Simulation summary

| crystal | symmetry | system | measured | method | remark | result |
|---|---|---|---|---|---|---|
| MgZnSe2 | R3m | +3% uniaxial strain along [0001] | - | DFT (PBEsol) | without LO-TO splitting | highest phonon wavenumber at q = 0 (without LO–TO splitting) 284 cm-1 |
| OsCaBa2O6 | Fm-3m | +1.5% biaxial strain in the (111) plane | - | DFT (PBEsol) | - | DOS within ~0.2 eV of EF 0.507 states/eV per atom; near-EF spin polarization 67.59 %; highest spin moment of any atom 1.134 μB; strain-induced change in total energy 3.695 meV per atom; mean in-plane stress σ∥ (positive = tensile) 2.894 GPa |
| W3Ti2 | C2/m | - | - | DFT (PBE) | - | DOS within ~0.2 eV of EF 1.065 states/eV per atom |
| NbWS2Se2 | - | atomically thin sheet | - | DFT (PBEsol) | doubtful: it includes the strain energy of another functional's geometry | ΔEf -0.81 eV atom⁻¹ |
| ordered Hf0.5Ti0.5Si | P21/m | - | - | DFT (PBE) | - | ΔEf -0.79 eV atom⁻¹ |
| enargite-type copper selenophosphate | - | - | band gap = 1.35 eV (optical band gap) | WC | doubtful: the gap is so narrow that the bands may be crossed or inverted | theoretical energy gap 0.03 eV |
| ordered CoGe0.25Si0.75 | R3 | -3.6% biaxial strain in the (10-10) plane, other dimensions held | - | GFN1-xTB (tight binding) | - | strain-induced change in total energy 45.97 meV per atom; mean in-plane stress σ∥ (positive = tensile) -19.70 GPa |
| InAlN2 | R3m | - | - | PET-OMat-S (machine-learned potential) | - | lowest zone-centre optic mode frequency (negative when imaginary) 144.8 cm-1 |
| Pt3PdGe2Si2 | Pm | +1.2% biaxial strain in the (001) plane | - | MACE-MPA-0 (machine-learned potential) | - | average volume per atom 16.1 Å³/atom |
| 6H-ZnSe | P63mc | - | ZnSe (zincblende, F-43m): band gap = 2.71 eV (300 K) | HSE06+D3(BJ) | - | theoretical energy gap 2.55 eV |
| ordered K0.5Li0.5HS | P-4m2 | at 12 GPa | - | DFT (PBEsol) | - | lattice constant a 4.925 Å; cell parameter along the c axis 3.306 Å; density ρ 2.322 g/cm³; mean NN distance 1.757 Å; shortest K nearest-neighbour distance 2.559 Å; maximum distance from K to its first-shell neighbors 2.765 Å |
| gallium monosulfide | - | atomically thin sheet, on the lattice of GaSe | - | DFT (PBE) | - | mean NN distance 2.417 Å; distance between the outermost atomic planes 4.475 Å; ⟨dNN⟩ (S site, 3-fold coordination) 2.417 Å |
| Zr2BiKO6 | P4/mmm | - | - | HSE06@PBE | - | theoretical minimum direct band gap 4.152 eV |
| ordered Cd0.5Hg0.5Se0.25Te0.75 | Cm | +3.38% shear strain between [100] and [010] | - | HSE06 hybrid DFT | - | theoretical minimum direct band gap 0.244 eV |
| ordered Ni2Ge0.5Si0.5 | Pmn21 | -1% uniaxial strain along [010] | - | DFT (PBEsol) | - | maximum distance from Ge to its first-shell neighbors 2.640 Å; mean transverse normal strain 0.311 % |
| ordered InP0.25As0.75 | Pmm2 | +2.4% biaxial strain in the (001) plane | - | LAK | - | theoretical minimum direct band gap 0.282 eV |
| LuSBr | Pmmn | - | - | r2SCAN meta-GGA | - | theoretical energy gap 3.16 eV |
| VZrMg2S6 | R3 | - | - | PET-OMat-S (machine-learned potential) | - | average volume per atom 20.0 Å³/atom |
| Hf2VNbO8 | Pmm2 | - | - | DFT (PBE) | - | net spin moment 0.16 μB per atom |
| bixbyite-type vanadium trioxide | - | - | V2O3 (R-3c): volume = 9.91 Å³/atom (diffraction) | CHGNet 0.3.0 (machine-learned potential) | - | average volume per atom 11.0 Å³/atom |
| Li2NbBiO6 | R3 | - | - | DFT (PBEsol) | - | density ρ 5.800 g/cm³; mean NN distance 2.015 Å; lattice constant a 5.346 Å; cell parameter along the c axis 14.29 Å; ⟨dNN⟩ (Li site, 6-fold coordination) 2.206 Å |
| LaSc2S4I | P4/mmm | - | - | DFT-LDA | - | c13 37.83 GPa; c33 77.49 GPa; c44 5.85 GPa; isotropic Poisson ratio (VRH) 0.385; longitudinal acoustic velocity (polycrystalline average) 4.781 km s⁻¹; polycrystalline transverse sound velocity 2.070 km s⁻¹ |
| ordered In0.75Ga0.25P0.75Sb0.25 | Pm | +0.5% uniaxial strain along [010] | - | DFT (PBEsol) | - | theoretical energy gap 0.00 eV |
| ScLiSn | F-43m | - | - | DFT (PBEsol) | - | theoretical energy gap 0.00 eV |